{"formula": "As2Se3", "sg": "C2/m, no. 12", "case": "Ru_As (6-fold site), 1-in-12 replacement", "xc": "PBEsol+SOC", "remark": "doubtful", "total magnetization of the cell [μ_B]": 0.431, "largest on-site spin moment [μ_B]": 0.187, "largest orbital moment magnitude on any atom [μ_B]": 0.028}
{"formula": "ordered Zr0.5Ti0.5O2", "sg": "Pmn2_1, no. 31", "xc": "DFT (r2SCAN)", "ΔE_f [eV per atom]": -3.4, "lab value": "ZrTiO4 (alloy, Pbcn): formation enthalpy = -2024 kJ/mol, or -3.496 eV/atom (298.15 K, oxide-melt solution calorimetry)"}